Simulation summary

We ran LDA on Zr8N7 (space group C2/m) and found that its density of states within about 0.4 eV of the Fermi energy is 0.329 states/eV per atom.
When a neutral Sc monovacancy (V<sub>Sc</sub>) (next to 7 Ag, 1 Bi and 6 Sc) in orthorhombic Sc<sub>6</sub>Ag<sub>5</sub>Bi (space group #71) (24-site supercell, all Δμ = 0 relative to the elemental phases) is calculated with PET-OMAD-S (machine-learned potential), the ΔE<sub>f</sub> is 1.7 eV.
We ran HSEsol on the (010) face of monoclinic Cu<sub>2</sub>CdSiSe<sub>3</sub>Te (space group #8) (12.3-Å-thick slab) and found that its E<sub>vac</sub> − E<sub>CBM</sub> is 4.0 eV.
When Co3Pd2 (space group P63/mmc) is calculated with HSE, the E<sub>form</sub> is -0.2 eV/atom.
When monoclinic Mn<sub>2</sub>Fe<sub>5</sub>Ni<sub>3</sub> (space group #10) is calculated with GGA-PBEsol (remark: doubtful), the density of states within about 0.4 eV of the Fermi energy is 1.095 states/eV per atom, the spin polarization near the Fermi level is -7.16 % and the largest local spin magnetic moment μ<sub>spin</sub> is 2.486 Bohr magnetons.
When the (11-20) surface of Co3Zn (space group P-6m2) (6.3 Å film) is calculated with HSE (remark: doubtful: the cells may be in different spin or electronic states, so their differences needn't come from the stated change), the magnetization M is 1.4 μB per atom.
We ran HSE on the (100) face of tetragonal ordered Rb<sub>0.5</sub>Li<sub>0.5</sub>Cl (space group #129) (11.8-Å-thick slab) and found that its calculated E<sub>gap</sub> is 6.1 eV.
When neutral Au on the Pd site (Au<sub>Pd</sub>) (site 2 of 5) in tetragonal NbPd<sub>14</sub>Au (space group #123) (32-site supercell, all Δμ = 0 relative to the elemental phases) is calculated with MS1 (remark: doubtful: it includes the strain energy of another functional's geometry), the ΔE<sub>f</sub> is -0.4 eV.
When a neutral Sb monovacancy (V<sub>Sb</sub>) (site 5 of 6) in monoclinic In<sub>2</sub>GaAl<sub>3</sub>Sb<sub>6</sub> (space group #6) (24-site supercell, all Δμ = 0 relative to the elemental phases) is calculated with SevenNet-l3i5 (machine-learned potential), the ΔE<sub>f</sub> is 2.1 eV.
When neutral Ga on the In site (Ga<sub>In</sub>) (next to 2 P and 2 Sb) in monoclinic In<sub>2</sub>Ga<sub>3</sub>P<sub>2</sub>Sb<sub>3</sub> (space group #8) (30-site supercell, all Δμ = 0 relative to the elemental phases) is calculated with GGA-PBEsol, the ΔE<sub>f</sub> is -0.1 eV.
When orthorhombic SrV<sub>3</sub>O<sub>7</sub> (space group #59) is calculated with DD-r²SCANH, the calculated width of the largest electronic gap close to E<sub>F</sub> is 4.168 eV, the calculated gap between the highest occupied and lowest unoccupied levels is 4.168 eV and the largest local spin magnetic moment μ<sub>spin</sub> is 1.046 Bohr magnetons.
When Ta replacing Se (Ta<sub>Se</sub>) in 2H β-GaSe (on 1 of 16 sublattice sites) is calculated with HSE06+D3(BJ), the calculated gap between the highest occupied and lowest unoccupied levels is 0.155 eV, the cell spin magnetic moment is 1 Bohr magnetons and the largest local spin magnetic moment μ<sub>spin</sub> is 0.593 Bohr magnetons.
We ran PET-OMAD-S (machine-learned potential) on orthorhombic GaAl<sub>2</sub>PAs<sub>2</sub> (space group #71) and found that its volume is 18 Å³/atom.
When orthorhombic Cr<sub>2</sub>CuC (space group #59) is calculated with PBEsol+DMFT, the largest long-lived d-shell local moment in the paramagnetic state is 0.780 Bohr magnetons, the maximum short-time (τ = 0) d-shell moment is 2.153 Bohr magnetons and the quasiparticle mass renormalisation is 1.569.
When the (110) surface of Zr6C3O2 (space group C2/m) (9.4 Å film) is calculated with GGA-PBEsol, the electron work function is 3.3 eV.
We ran PBEsol+DMFT on the (001) face of tetragonal CaCoF<sub>4</sub> (space group #88) (10.9-Å-thick slab) and found that its largest long-lived d-shell local moment in the paramagnetic state is 2.935 Bohr magnetons and its maximum short-time (τ = 0) d-shell moment is 2.946 Bohr magnetons.
When orthorhombic ZnGeN2 (space group Pna21) is calculated with GAM, the calculated E<sub>gap</sub> is 2.3 eV. Measurements on it find a band gap of 3.4 eV (beta-NaFeO2-type orthorhombic, powder, UV-vis diffuse reflectance).
When the (110) surface of VRh (space group P4/mmm) (15.3 Å film) is calculated with r²SCAN+rVV10, the density of states within about 0.2 eV of the Fermi energy is 1.011 states/eV per atom.
We ran rVV10 on a two-dimensional crystal of monoclinic Sn<sub>4</sub>GeS<sub>5</sub>Se<sub>5</sub> (space group #8) (2L) and found that its energy of cleavage is 0.4 J/m^2.
We ran r²SCAN-L on a neutral Nb monovacancy (V<sub>Nb</sub>) (site 2 of 2) in orthorhombic TiNb<sub>2</sub>WAl<sub>12</sub> (space group #35) (simulation box of 48 atoms) and found that its density of states within about 0.4 eV of the Fermi energy is 0.242 states/eV per atom.
We ran BEEF-vdW on the (11-20) surface of PtSbSe (space group P3m1) (7.8 Å film) and found that its electron work function is 4.8 eV.
When the (010) face of orthorhombic GaAl<sub>2</sub>B<sub>2</sub>N<sub>5</sub> (space group #44) (7.1-Å-thick slab) is calculated with mTASK (remark: doubtful: the result may have an error that comes from the set-up or the analysis), the calculated lowest direct bandgap is 3.170 eV.
When Zn replacing Al (Zn<sub>Al</sub>) in monoclinic Ni<sub>5</sub>Al<sub>2</sub>Ge (space group #12) (on 1 of 8 sublattice sites) is calculated with r²SCAN+rVV10 (remark: doubtful: it includes the strain energy of another functional's geometry), the substitution energy is 0.6 eV.
When trigonal Fe<sub>2</sub>Co<sub>2</sub>PtNi (space group #156) is calculated with r²SCAN, the cell length a is 4.064 Å and the c-axis lattice parameter is 5.056 Å.